Simulation summary

Q: What does LAK give for hexagonal Zr5CuSn3 in P63/mcm?
A: The near-Fermi-level density of states (DOS, window half-width ≈ 0.4 eV) is 0.741 states/eV per atom.

Q: What does r2SCAN give for monoclinic W3MoGeSi7 in Cm (+1.2% biaxial strain in the (001) plane)?
A: The near-Fermi-level density of states (DOS, window half-width ≈ 0.4 eV) is 0.114 states/eV per atom, the strain energy per atom is 6.253 meV per atom and the mean biaxial stress (tension positive) is 6.054 GPa.

Q: What does LDA give for orthorhombic ReCoP in Pnma (+3.38% shear strain between [010] and [100])?
A: The near-Fermi-level density of states (DOS, window half-width ≈ 0.4 eV) is 0.807 states/eV per atom.

Q: What does PBEsol give for hexagonal EuYRu4Al6 in P6/mmm?
A: The near-Fermi-level density of states (DOS, window half-width ≈ 0.4 eV) is 1.075 states/eV per atom, the spin polarisation near the Fermi level is 25.60 % and the largest local magnetic moment (spin contribution) is 6.423 μ_B.

Q: What does rev-vdW-DF2 give for monoclinic Zr3TiN2 in Pm (+1.2% biaxial strain in the (010) plane)?
A: The near-Fermi-level density of states (DOS, window half-width ≈ 0.4 eV) is 0.540 states/eV per atom.

Task: estimate the WC result for HfNb2N3 in P4/mmm.
Answer: near-Fermi-level density of states (DOS, window half-width ≈ 0.4 eV) 0.450 states/eV per atom

Task: estimate the optB88-vdW result for monoclinic Co4NiSi10 in C2/m (-3.6% uniaxial strain along [010]).
Answer: near-Fermi-level density of states (DOS, window half-width ≈ 0.4 eV) 0.298 states/eV per atom, strain energy per atom 9.543 meV per atom and σ (uniaxial, tension positive) -6.014 GPa

Task: estimate the PBE+D3(BJ) result for TaW2MoSe8 in P3m1 (-3.6% biaxial strain in the (0001) plane).
Answer: near-Fermi-level density of states (DOS, window half-width ≈ 0.4 eV) 0.252 states/eV per atom, strain energy per atom 39.17 meV per atom and mean biaxial stress (tension positive) -8.955 GPa

Task: estimate the BLYP result for NbTi2Mo3N6 in P3m1.
Answer: near-Fermi-level density of states (DOS, window half-width ≈ 0.4 eV) 0.550 states/eV per atom

Task: estimate the PBE result for Hf2Ni3Si4 in Cmce.
Answer: near-Fermi-level density of states (DOS, window half-width ≈ 0.4 eV) 0.402 states/eV per atom

Task: estimate the PBEsol result for tetragonal La3Ti2FeO9 in P4/mmm.
Answer: near-Fermi-level density of states (DOS, window half-width ≈ 0.4 eV) 0.414 states/eV per atom and spin polarisation near the Fermi level -24.05 %

Q: What does PBEsol give for WTiO4 in P21/c (+2% uniaxial strain along [100], other dimensions held)?
A: The near-Fermi-level density of states (DOS, window half-width ≈ 0.4 eV) is 0.561 states/eV per atom.

Task: estimate the SCAN result for orthorhombic TaTi2VO8 in Pmmm.
Answer: near-Fermi-level density of states (DOS, window half-width ≈ 0.4 eV) 0.264 states/eV per atom, spin polarisation near the Fermi level 65.43 % and largest local magnetic moment (spin contribution) 1.592 μ_B

Task: estimate the PBE result for orthorhombic IrCu3Al8 in C222 (+3% biaxial strain in the (001) plane).
Answer: near-Fermi-level density of states (DOS, window half-width ≈ 0.4 eV) 0.425 states/eV per atom and mean biaxial stress (tension positive) 4.596 GPa

Q: What does PBEsol give for tetragonal HoPtBi in P42/mmc (remark: doubtful: the average over energy may be far from the value at the Fermi level itself, and can even change the other way)?
A: The near-Fermi-level density of states (DOS, window half-width ≈ 0.4 eV) is 1.748 states/eV per atom.

Q: What does optB88-vdW give for tetragonal Cu2CoSiS4 in I-42m (+1.6% biaxial strain in the (001) plane)?
A: The near-Fermi-level density of states (DOS, window half-width ≈ 0.4 eV) is 0.385 states/eV per atom and the largest local magnetic moment (spin contribution) is 2.105 μ_B.

Q: What does WC give for tetragonal CrAu4 in I4/m (spins ferromagnetic)?
A: The near-Fermi-level density of states (DOS, window half-width ≈ 0.4 eV) is 0.561 states/eV per atom, the spin polarisation near the Fermi level is 39.65 % and the largest local magnetic moment (spin contribution) is 3.483 μ_B.
Experiment gives CrAu4 (Au4X structure, I4/m) an ordered moment of 3.2 μB (for Cr, literature magnetic measurement).

Q: What does r2SCAN+rVV10 give for B2NP in P3m1 (at 2 GPa) (remark: doubtful: the average over energy may be far from the value at the Fermi level itself, and can even change the other way)?
A: The near-Fermi-level density of states (DOS, window half-width ≈ 0.4 eV) is 0.222 states/eV per atom.

Q: What does PBE+D3(BJ) give for orthorhombic CuFePCl in Pmm2?
A: The near-Fermi-level density of states (DOS, window half-width ≈ 0.4 eV) is 0.408 states/eV per atom and the largest local magnetic moment (spin contribution) is 2.721 μ_B.

Q: What does PBE+D3 give for B6N5Sb in Amm2?
A: The near-Fermi-level density of states (DOS, window half-width ≈ 0.4 eV) is 0.131 states/eV per atom.

Task: estimate the PBE result for monoclinic Hf2Zr5N7 in C2/m (+2.4% biaxial strain in the (010) plane, other dimensions held).
Answer: near-Fermi-level density of states (DOS, window half-width ≈ 0.4 eV) 0.338 states/eV per atom, strain energy per atom 24.71 meV per atom and mean biaxial stress (tension positive) 12.70 GPa

Task: estimate the r2SCAN result for monoclinic GeC (germanium carbide) in Pm.
Answer: near-Fermi-level density of states (DOS, window half-width ≈ 0.4 eV) 0.196 states/eV per atom

Task: estimate the PBEsol result for monoclinic Pt7NiGe3Si5 in Pm (+2.4% biaxial strain in the (001) plane).
Answer: near-Fermi-level density of states (DOS, window half-width ≈ 0.4 eV) 0.270 states/eV per atom, strain energy per atom 13.18 meV per atom and mean biaxial stress (tension positive) 5.718 GPa

Q: What does BLYP give for Nb5WC3B3 in P3m1 (at 7.5 GPa)?
A: The near-Fermi-level density of states (DOS, window half-width ≈ 0.4 eV) is 0.435 states/eV per atom.